We ran DFT-LDA on TiMo3N4 (space group P-3m1) (+2% biaxial strain in the (0001) plane) and found that its cell length a is 2.867 Å, its lattice parameter c is 10.98 Å, its crystallographic density Dx is 8.326 g/cm3, its mean nearest-neighbor separation is 2.140 Å, its smallest first-neighbour distance of titanium is 2.156 Å and its longest Ti bond length in the first coordination shell is 2.156 Å.

When monoclinic SnPS3 (space group P21/c) is calculated with WC, the calculated band gap is 1.70 eV.

When trigonal InGaTiAs3 (space group P3m1) is calculated with SevenNet-0 (machine-learned potential), the formation energy per atom is -0.30 eV atom⁻¹.

We ran WC on zinc-blende tantalum(IV) carbide and found that its atomic volume is 13.8 Å³ per atom. In the lab, TaC (Fm-3m) shows a volume of 11.04 Å³/atom (diffraction).

When tetragonal CaCu2P2 (space group I4/mmm) is calculated with TPSS (remark: doubtful: it includes the strain energy of another functional's geometry), the formation energy per atom is -0.54 eV atom⁻¹.

We ran DFT (PBE) on rhombohedral HgIn (space group R-3m) (on the lattice of TlIn) and found that its DOS within ~0.2 eV of EF is 0.498 states/eV per atom and its average electron speed at the Fermi level is 10.37 10⁵ m/s.

When orthorhombic Ti3NiSi4 (space group Pmc21) (+1% biaxial strain in the (001) plane, other dimensions held) is calculated with PET-MAD-S 1.6 (machine-learned potential), the E(ε) − E(0) is 2.846 meV/atom and the average in-plane stress (tensile positive) is 3.102 GPa.

When cubic CsBr (caesium bromide) (space group Pm-3m) (on the lattice of TlBr) is calculated with DFT (PBE), the mean nearest-neighbor separation is 3.503 Å and the average Cs-site bond length (8 nearest neighbors) is 3.503 Å.

We ran vdW-DF-cx on monoclinic TiSn3S8 (space group Pm) (remark: doubtful: it includes the strain energy of another functional's geometry) and found that its formation energy per atom is -0.75 eV atom⁻¹.

We ran PET-OMat-S (machine-learned potential) on CrB (space group Cmcm) (+2% uniaxial strain along [010]) and found that its lowest optical-branch frequency at the BZ center (negative for an imaginary mode) is 277.7 cm⁻¹.

When tetragonal ZrNbN2 (space group P4/mmm) (-4.5% biaxial strain in the (001) plane, other dimensions held) is calculated with DFT (PBE), the DOS within ~0.2 eV of EF is 0.357 states/eV per atom and the average electron speed at the Fermi level is 9.622 10⁵ m/s.

When tetragonal CoPtSi4 (space group P4/mmm) is calculated with DFT-LDA, the DOS within ~0.2 eV of EF is 0.203 states/eV per atom.